InAlO3 in R32 was studied in HSE06@PBE, where its theoretical energy gap equals 4.16 eV.
Fe2P-type Pt2Ge was studied in PW91, where its theoretical energy gap equals 0.00 eV.
the CoCu (11-20) surface in R-3m (film thickness 4.9 Å) was studied in PBEsol, where its theoretical energy gap equals 0.00 eV.
When PtS (P42/mmc) is measured, the band gap is 1.4 eV (powder, diffuse reflectance). Within PBE0@PBE, cooperite (PtS) is found to have a theoretical energy gap of 2.27 eV.
In experiments on bulk Sn3N4 (γ, spinel, Fd-3m), the band gap is 1.55 eV. the β-Sn3N4 (0001) surface in P63/m (film thickness 5.2 Å) was studied in r²SCAN, where its theoretical energy gap equals 0.29 eV.
As measured, NaF (Fm-3m) has a band gap of 11.5 eV (approximate value). Within HSE06@PBE, rock-salt NaF in Fm-3m is found to have a theoretical energy gap of 8.74 eV.
A sheet of ordered GaSe0.5S0.5 in P63mc (1L nanosheet) was studied in PBE+D3(BJ), where its theoretical energy gap equals 2.24 eV.
Measurements on Sn3SSe5 (alloy, P-3m1) find an optical gap of 1.41 eV (300 K, piezoreflectance). Sn3SSe5 in R3 was studied in PBE+rVV10L, where its theoretical energy gap equals 0.44 eV.